Calculated properties

We ran HSE06 on L12 Cu3Al and found that its density of states within about 0.2 eV of the Fermi level is 0.242 states/eV per atom and its mean Fermi velocity is 12.94 10⁵ m/s.
We ran rVV10 on Hf3STe3Se2 [P1] and found that its formation energy is -1.08 eV/atom.
When the yttrium cobalt platinum boride Y2CoPtB [P4/mmm] ((110)-plane biaxial strain: +3%, cell clamped out of plane) is calculated with MACE-MPA-0 (machine-learned potential), the lowest optical phonon at the zone centre (negative if imaginary) is -47.35 cm⁻¹.
When the lithium thallium iodide Li2TlI3 [P-4m2] is calculated with LDA, the lowest optical phonon at the zone centre (negative if imaginary) is 19.51 cm⁻¹.
We ran EAM (force field) on TaPt8 [I4/mmm] (-0.8% uniaxial strain along [100]) and found that its volume is 15.3 Å³/atom.
When the copper mercury telluride Cu2HgTe2 [Pmmn] is calculated with AM05 (remark: doubtful), the density of states within about 0.2 eV of the Fermi level is 0.367 states/eV per atom.
We ran PBEsol on ordered Ga0.5Al0.5N [P3m1] and found that its density is 4.741 g/cm³, its mean distance to the nearest neighbour is 1.909 Å, its lattice constant a is 3.146 Å, its lattice constant c is 5.096 Å and its mean distance from the N site to its 4 nearest neighbours is 1.922 Å.
We ran r2SCAN on the palladium tin silicide Pd5SnSi [P4/mmm] and found that its lattice constant a is 3.974 Å, its lattice constant c is 6.936 Å, its density is 10.29 g/cm³ and its mean distance to the nearest neighbour is 2.546 Å. Experiment gives it a = 3.95, c = 6.959 Å (cell quoted from ICSD entry 649621).